magnesium ferrite (MgFe₂O₄) (space group Imma)
functional: GGA-PBEsol
average volume per atom: 10.1 Å³ per atom
lab value: MgFe2O4 (P4122): volume 9.98 Å³/atom (diffraction)

vacancy-ordered double perovskite cesium tin(IV) bromide
functional: r2SCANh
lattice parameter a: 10.974 Å
lab value: a = 10.8 Å

thallium arsenic selenide (Tl₃AsSe₃) (space group R3m), using the r2SCAN-rVV10 relaxed structure
functional: r2SCAN with spin-orbit coupling
theoretical band gap: 0.69 eV
lab value: band gap 1.3 eV

cubic perovskite barium tin oxide, geometry optimized with r2SCAN
functional: QSGW
theoretical direct gap E_g^dir: 4.62 eV
lab value: smallest direct gap 3.5 eV (cubic perovskite, approximate)